DFT results

ordered AgBr0.5I0.5, isolated sheet, double layer, 180° relative rotation, I facing a hollow of the other layer | r²SCAN+D3(BJ) | bilayer binding energy: 0.234 J/m²
GaTeSiAs, isolated sheet, bilayer, parallel stacking, Te over Si | HSE06+D3 | calculated electronic band gap: 1.41 eV
HoCsSe2 (R-3m) | TASK | net magnetization: 1.00 μB per atom
ordered Hf2CrZn0.5Cd0.5 (#47), superlattice, 1/1 stacking | TM (remark: doubtful: it includes the strain energy of another functional's geometry) | enthalpy of formation: 0.00 eV per atom
Fe2Co2PtNi (P6mm), 1 + 1 superlattice | PBEsol | net magnetization: 1.54 μB per atom
NiAs-type AuSn | HSE06 | cell volume per atom: 23.0 Å³ per atom; vs experiment: volume 22.35 Å³/atom (diffraction)
LaAgO2 (#13) | PBEsol | cell volume per atom: 17.8 Å³ per atom
BaMg2AuZn (I4mm) | HSE06 | density of states within about 0.4 eV of the Fermi energy: 0.575 states/eV per atom
NiPtAu2Ag4 (#6), superlattice, 1/1 stacking | r2SCAN | cell volume per atom: 16.2 Å³ per atom
Ti4CN (#119), superlattice, 1/1 stacking | r2SCAN | density of states within about 0.4 eV of the Fermi energy: 0.533 states/eV per atom
LaAmI6 (#147), superlattice, 2/2 stacking | HISS | net magnetization: 0.75 μB per atom
AuB2 (#191) | r2SCAN | cell volume per atom: 11.0 Å³ per atom; vs experiment: volume 10.02 Å³/atom (diffraction)